Q: What does PET-MAD-S 1.6 (machine-learned potential) give for ordered Mg₀.₅Zn₀.₅O (P3m1, no. 156) (-0.75% (112̄0) biaxial strain)?
A: The volume is 11.7 Å3/atom.

Task: estimate the mBJ result for LiAsZr₂O₆ (P4/mmm, no. 123) (in the unit cell of LiSbZr₂O₆).
Answer: computed E_g 1.21 eV

Q: What does optB88-vdW give for AuTlAsCl (P3m1, no. 156)?
A: The DOS within ~0.2 eV of E_F is 0.556 states/eV per atom.

As measured, unstrained CaCO3 (Pnma) has a volume of 12.52 Å³/atom (diffraction).
Task: estimate the DFT-PBE result for calcium carbonate (CaCO₃) (Pnma, no. 62) (+1% (010) biaxial strain).
Answer: volume 13.1 Å3/atom

Task: estimate the DFT-PBE result for ScLuO₃ (scandium lutetium oxide) (P3m1, no. 156) (+2.4% (0001) biaxial strain).
Answer: out-of-plane strain ε_⊥ for the (0001) orientation -2.724 %

Task: estimate the DFT-PBE result for a sheet of Hf3S5Te.
Answer: lattice parameter a 6.412 Å, average distance from each atom to its closest neighbor 2.593 Å, vertical height h between the lowest and highest atoms 3.328 Å, minimum distance from S to its nearest neighbors 2.552 Å and longest S bond length in the first coordination shell 2.558 Å

Task: estimate the DFT-PBEsol result for MgSc2Al (Fm-3m).
Answer: volumetric mass density 2.889 g/cm³, average distance from each atom to its closest neighbor 2.976 Å, lattice parameter a 6.873 Å and mean Sc-site bond distance (CN = 8) 2.976 Å

Task: estimate the PET-MAD-S 1.6 (machine-learned potential) result for BaAu₄Bi₂ intermetallic (R3̄m, no. 166) (-1% (0001) biaxial strain).
Answer: volume 26.1 Å3/atom